First-principles data

1. Cd1 H2 (Pbcn): vdW-DF3-opt2 harmonic average of the effective mass of holes over crystal directions 0.417 m_0
2. Co4ZnGaN2 (P-6m2): GGA-PBEsol mean atomic volume 9.9 Å³/atom
3. Ag1 Cd2 Ce1 (P42/mmc): r²SCAN average DOS within approximately ±0.4 eV of the Fermi level 0.864 states/eV per atom, spin polarization near the Fermi level 34.70 %, maximum site-projected spin moment 1.214 μ_B
4. delta-TaN (Fm-3m), at 2.5 GPa: r²SCAN mean atomic volume 10.5 Å³/atom; vs expt.: TaN (P6/mmm) at ambient pressure: volume = 11.31 Å³/atom (diffraction)
5. CaTiSeO6 (P312): HSE06 calculated Eg 3.84 eV
6. Br6 Ca1 In1 (Fm-3m): r²SCAN Poisson's ratio (Voigt–Reuss–Hill average) 0.353
7. Ca2 Cr1 F10 Mn1 (P-1), at 6 GPa: r²SCAN mean atomic volume 12.1 Å³/atom
8. Co2 Nb1 Si4 Ti1 (P-4m2): RPA@r2SCAN ΔHf -0.29 eV/atom
9. Ag1 Cu2 O10 S2 (C2/m), uniaxially strained by -1% along [010]: r²SCAN R at 589 nm 12.51 %, index of refraction n for 589 nm light 1.098, extinction coefficient k at 589 nm 0.786, index of refraction n for 193 nm light 1.770, extinction coefficient k at 193 nm 0.111
10. Ge1 Si5 (P3m1), uniaxially strained by +1.2% along [11-20]: B3LYP calculated Eg 1.41 eV
11. cesium tetraiodozincate (P21/m): GGA-PBEsol ΔHf -1.35 eV/atom
12. Ti2ZrMoSe8 (C2/m), -1.5% biaxial strain in the (100) plane: HISS maximum site-projected spin moment 1.988 μ_B
13. C1 Hf1 N3 Ti3 (P4/mmm): PET-OMat-S (machine-learned potential) K0 252 GPa
14. Fe3 Mn4 Ni1 (I4/mmm): GGA-PBEsol arithmetic mean of the Voigt and Reuss shear moduli 93.28 GPa, E_Hill 243.7 GPa, C11 379.7 GPa, C12 65.88 GPa, C13 181.4 GPa, C33 268.0 GPa
15. In7PAs4Sb2 (R3m): HSE12s calculated Eg 0.00 eV
16. Al4 Cr1 (I4/m), FM ordering: RPA@PBEsol (remark: doubtful: it includes the strain energy of another functional's geometry) ΔHf -0.07 eV/atom; vs expt.: Al4 Cr1 (phase not stated): formation enthalpy = -16.4 kcal/mol (298 K)
17. Co1 Ni1 P4 W2 (P-3m1): r²SCAN calculated Eg 0.00 eV
18. Bi2 Ge2 S5 (P-3m1): rev-vdW-DF2 electron band mass 0.21 m_0
19. Co1 Hg4 Y5 (P4/mmm), at 2 GPa: r²SCAN ΔV/V -2.553 %
20. SnGe5SeTe5 (Cm), +1.5% uniaxial strain along [001]: GGA-PBEsol electron band mass 0.22 m_0
21. Ca2 Cr1 Rh3 (R-3m): SevenNet-0 (machine-learned potential) K0 109 GPa
22. As4 Re1 Rh3 (Pm): MS-B86bl average DOS within approximately ±0.2 eV of the Fermi level 0.526 states/eV per atom
23. Al1 As1 P2 Sb2 (I4/mmm): PET-OMAD-S (machine-learned potential) C11 130.6 GPa, C12 85.20 GPa, C13 24.93 GPa, C33 188.0 GPa, C44 -11.35 GPa
24. LaPdPb2 (Cmcm): BEEF-vdW (remark: doubtful: it includes the strain energy of another functional's geometry) ΔHf -0.43 eV/atom